Calculated properties

At the r2SCAN meta-GGA level, RhCo$_{3}$Ni$_{2}$Ga$_{6}$ [I4/mmm] (remark: doubtful) shows a bulk modulus of 177 GPa.
At the MACE-MPA-0 (machine-learned potential) level, RuRh$_{2}$Ga$_{3}$ [P4/mmm] shows a bulk modulus of 190 GPa.
At the rVV10 level, C6H12N2O4Sn [C2/c] shows a bulk modulus of 12 GPa.
At the DFT (PBEsol) level, LiAu$_{2}$Al [Fm$\bar{3}$m] shows a bulk modulus of 112 GPa.
According to PET-MAD-S 1.6 (machine-learned potential), LiAlSnSe$_{4}$ [I$\bar{4}$] has a bulk modulus of 26 GPa.
According to rev-vdW-DF2, Pb$_{2}$GeI$_{6}$ [R$\bar{3}$m] has a bulk modulus of 15 GPa.
At the DFT (PBEsol) level, TaRu$_{3}$ [Pm$\bar{3}$m] shows a bulk modulus of 303 GPa.
According to SevenNet-0 (machine-learned potential), Cu$_{3}$Fe$_{7}$Ni$_{2}$Pd$_{2}$ [P4mm] has a bulk modulus of 170 GPa.
At the PET-MAD-S 1.6+D3(BJ) (machine-learned potential) level, C$_{6}$Br$_{6}$ [P2$_{1}$/c] shows a bulk modulus of 13 GPa. Experiment gives C6Br6 (P21/c) a bulk modulus of 9.1 GPa (experimental value quoted from Vaidya and Kennedy 1971).
At the PET-MAD-S 1.6 (machine-learned potential) level, TaNbAs2 [Pc] shows a bulk modulus of 157 GPa.
At the r2SCAN meta-GGA level, CoAg$_{7}$ [I4/mmm] shows a bulk modulus of 108 GPa.
According to DFT (PBEsol), Ba$_{2}$SrGaO [P4/mmm] has a bulk modulus of 38 GPa.